Simulation summary

NdPt2 (space group Fd-3m) was studied in PBE+D3, where its cell length a equals 7.719 angstrom. When it is measured, a = 7.694 Å (C15 Cu2Mg type).
type-a KCuF3 was studied in r²SCAN+U, where its cell length a equals 5.825 angstrom and its cell length c equals 7.854 angstrom. In experiments on it, a = 5.855, c = 7.852 Å (tetragonal distorted perovskite, X-ray diffraction).
Within DFT (PBE), NaCl-type LaSb is found to have a formation enthalpy of -1.27 eV per atom. As measured, LaSb (Fm-3m) has a formation enthalpy of -261.1 kJ/mol (300 K, direct-reaction isoperibol calorimetry).
Within PBE+D3, Ca2N (space group R-3m) is found to have an incompressibility of 38 GPa. Experimentally, it has a bulk modulus of 45 GPa (synchrotron powder XRD in a diamond-anvil cell at room temperature).
vacancy-ordered double perovskite Cs2TeI6 was studied in HSE06, corrected for spin-orbit coupling, where its theoretical energy gap equals 1.84 eV. In experiments on it, the optical gap is 1.59 eV (UV-vis reflectance).
Ca2MgSi2O7 (space group P-421m) was studied in DFT-LDA (remark: of the electrons alone, at long wavelengths), where its RI equals 1.72 and its birefringence equals 0.00918. In the lab, it shows a refractive index of 1.633 (akermanite, at 589 nm) and a size of the birefringence of 0.006 (åkermanite).
Within vdW-DF-cx, cubic RbCaF3 is found to have a G (polycrystalline average) of 28.4 GPa, a tensile modulus (isotropic) of 71.5 GPa, a Poisson coefficient ν in the isotropic approximation of 0.259, a single-crystal elastic constant C11 of 110 GPa, a single-crystal elastic constant C12 of 19.2 GPa and a single-crystal elastic constant C13 of 19.2 GPa. Experiment gives it a shear modulus of 27.28 GPa (cubic perovskite, 298 K, Hill average of measured single-crystal elastic constants, ultrasonic pulse) and a Poisson's ratio of 0.27 (cubic perovskite, 298 K, Hill average of measured single-crystal elastic constants, ultrasonic pulse).
Na3WO4Cl (space group P4/nmm) was studied in rVV10, where its theoretical direct band gap equals 4.38 eV.
LiSrAlF6 (space group P-31c) was studied in r²SCAN+D3, where its cell length a equals 5.041 angstrom and its cell length c equals 10.253 angstrom. Experimentally, LiSrAlF6 (P-31c) has a = 5.07, c = 10.19 Å (single crystal).
Within r²SCAN+rVV10, Mo2N (space group I41/amd) is found to have a cell length a of 4.248 angstrom and a cell length c of 7.899 angstrom. Experimentally, it has a = 4.21, c = 8.06 Å (tetragonal).
alpha-LiFePO4 was studied in r²SCANh (remark: in its own antiferromagnetic order), where its magnetic moment per atom equals 0.00 μB/atom. Experiment gives LiFePO4 (Pnma) a saturation moment per atom of 0.6286 μB (orthorhombic olivine, single crystal, in a saturating field, 5 K, pulsed-field magnetization).
LiI (space group Fm-3m) was studied in r2SCAN meta-GGA, where its volume per atom equals 27.3 Å³ per atom. Experimentally, LiI (Fm-3m) has a volume of 27.00 Å³/atom (diffraction).
orthorhombic SiSe2 (space group Ibam) was studied in PBE+D3, where its volume per atom equals 27.0 Å³ per atom. As measured, SiSe2 (Ibam) has a volume of 28.28 Å³/atom (diffraction).
cubic RbBH4 (space group F-43m) was studied in DFT-LDA, where its incompressibility equals 19 GPa. As measured, RbBH4 (Fm-3m) has a bulk modulus of 14.5 GPa.
cubic Laves phase TaCo2 was studied in revPBE, where its formation enthalpy equals -0.20 eV per atom.
CaPtO3 (space group Cmcm) was studied in r²SCAN+D3, where its G (polycrystalline average) equals 82.9 GPa, its tensile modulus (isotropic) equals 215 GPa, its Poisson coefficient ν in the isotropic approximation equals 0.296, its single-crystal elastic constant C11 equals 382 GPa, its single-crystal elastic constant C12 equals 107 GPa and its single-crystal elastic constant C13 equals 73.6 GPa.
1T-ZrS2 was studied in revPBE+D3, where its formation enthalpy equals -1.61 eV per atom. Experimentally, it has a formation enthalpy of -135.3 kcal/mol (298 K).
Within vdW-DF-cx, NH4Cl phase III is found to have a single-crystal elastic constant C33 of 46.4 GPa, a single-crystal elastic constant C44 of 15.0 GPa and a single-crystal elastic constant C66 of 15.0 GPa.
Within revTPSS, Mg3Cd (space group P63/mmc) is found to have a formation enthalpy of -0.07 eV per atom. In experiments on it, the formation enthalpy is -22.6 kJ/mol for Mg3Cd (298 K).
Within DFT (PBE), LiYbW2O8 (space group P2/c) is found to have a volume per atom of 12.5 Å³ per atom. Experiment gives it a volume of 11.82 Å³/atom (diffraction).
CeMoO4Cl (space group Pc) was studied in BLYP, where its spin moment per Ce atom equals 0.91 Bohr magnetons and its spin moment per Mo atom equals 0.03 Bohr magnetons.
ReB4 (space group P63/mmc) was studied in rev-vdW-DF2, where its cell length a equals 2.930 angstrom and its cell length c equals 10.823 angstrom. When it is measured, a = 2.93, c = 10.815 Å (hexagonal, puckered boron layers linked by B2 dumbbells, 300 K, synchrotron powder XRD).
beta-Ga2Se3 (space group Cc) was studied in HSE06 hybrid DFT, where its theoretical direct band gap equals 2.10 eV. In the lab, it shows a band gap of 1.98 eV (β, 300 K, electrical).
Within HSEsol, Co2B (space group I4/mcm) is found to have a spin moment per Co atom of 1.62 Bohr magnetons. When it is measured, the ordered moment is 0.81 μB (single crystal, for Co, magnetometry).